Calculated properties

In experiments on unstrained O3RbTa (C2/m), the volume is 16.53 Å³/atom (diffraction). According to PET-OMAD-S (machine-learned potential), monoclinic O3RbTa (ε_[010] = +1.2%, uniaxial) has an atomic volume of 16.6 Å³ per atom.
According to DFT (PBEsol), CdGa in Pnma has an atomic volume of 20.4 Å³ per atom.
At the DFT (PBE) level, Sr3NbZr2O9 in P4/mmm shows an atomic volume of 14.2 Å³ per atom.
At the revPBE level, B20 CoSi in P213 shows an atomic volume of 11.1 Å³ per atom.
Experiment gives unstrained Co (Fm-3m) a volume of 11.17 Å³/atom (diffraction). According to r2SCAN meta-GGA, face-centered cubic Co (-1.2% biaxial strain parallel to (001)) has an atomic volume of 10.7 Å³ per atom.
At the DFT (PBE) level, Al2AsP in P-4m2 (ε_[110] = -1.5%, uniaxial) shows an atomic volume of 22.0 Å³ per atom.
According to DFT (PBE), cubic AlBiO3 (under 5 GPa) has an atomic volume of 10.6 Å³ per atom.
At the DFT (PBEsol) level, MoNb in Cmmm shows an atomic volume of 16.4 Å³ per atom.
At the PET-OMat-S (machine-learned potential) level, AlCoMnSi in F-43m shows an atomic volume of 11.2 Å³ per atom.
According to DFT (PBEsol), Ge3Si5 in Amm2 (+1% biaxial strain in the (100) plane) has an atomic volume of 21.3 Å³ per atom.
At the DFT-LDA level, AgCo in R-3m shows an atomic volume of 13.2 Å³ per atom.
Experiment gives Ga3Sc (Pm-3m) a volume of 17.17 Å³/atom (diffraction). According to PET-OMat-S (machine-learned potential), AuCu3-type Ga3Sc has an atomic volume of 17.5 Å³ per atom.
At the r2SCAN meta-GGA level, cubic F3MgRb shows an atomic volume of 13.3 Å³ per atom.
According to DFT (PBEsol), PtTl4 in Im-3m (under 3 GPa) has an atomic volume of 26.6 Å³ per atom.
According to LAK, As3In5N2 in C2 (-1% biaxial strain parallel to (001)) has an atomic volume of 23.2 Å³ per atom.
At the rev-vdW-DF2 level, Pb3Se4Sn in P4mm shows an atomic volume of 28.2 Å³ per atom.
According to DFT (PBEsol), Pd4AuCuSn2 in Amm2 has an atomic volume of 15.8 Å³ per atom.
According to SevenNet-l3i5 (machine-learned potential), VWO4 in Pc has an atomic volume of 10.8 Å³ per atom.
In the lab, C (Fd-3m) shows a volume of 5.67 Å³/atom (323 K, diffraction). At the r2SCAN+rVV10 level, C in Fd-3m shows an atomic volume of 5.6 Å³ per atom.
According to DFT (PBEsol), Ge4N8SiZr in R3m has an atomic volume of 10.3 Å³ per atom.
According to DFT (PBE), CdSSeZn in P3m1 (+0.5% biaxial strain parallel to (0001)) has an atomic volume of 25.0 Å³ per atom.
According to DFT (PBE), Zr6Mn7Al16 in Fm-3m has an atomic volume of 16.1 Å³ per atom.
According to DFT (PBEsol), Ni4AuCuSn2 in R-3m (+3% biaxial strain in the (0001) plane) has an atomic volume of 14.1 Å³ per atom.
According to MACE-MPA-0 (machine-learned potential), AsGaInN in P3m1 has an atomic volume of 19.5 Å³ per atom.
In the lab, unstrained CoFe (Pm-3m) shows a volume of 11.66 Å³/atom (diffraction). According to EAM (force field), CoFe in C2/m (ε_[010] = +4.5%, uniaxial) has an atomic volume of 11.5 Å³ per atom.
According to PBE+D3(BJ), AsIn4Sb3 in P-43m has an atomic volume of 33.4 Å³ per atom.
According to GFN1-xTB (tight binding), NbS2 in P63/mmc has an atomic volume of 15.6 Å³ per atom.
According to DFT (PBEsol), ScAl5N6 in R3 has an atomic volume of 11.0 Å³ per atom.
Experimentally, unstrained AuITe2 (Pmma) has a volume of 30.24 Å³/atom (diffraction). At the PET-OMat-S (machine-learned potential) level, AuITe2 in Pmma (ε_[010] = -0.8%, uniaxial) shows an atomic volume of 32.1 Å³ per atom.
At the DFT (PBEsol) level, TaSiC2 in P63mc (+1.5% biaxial strain in the (0001) plane) shows an atomic volume of 12.4 Å³ per atom.
According to BLYP, N5Sc4Y in I4/mmm has an atomic volume of 12.6 Å³ per atom.
At the PBE+D3(BJ) level, LiS2Sc in P3m1 (+0.5% biaxial strain parallel to (0001)) shows an atomic volume of 20.4 Å³ per atom.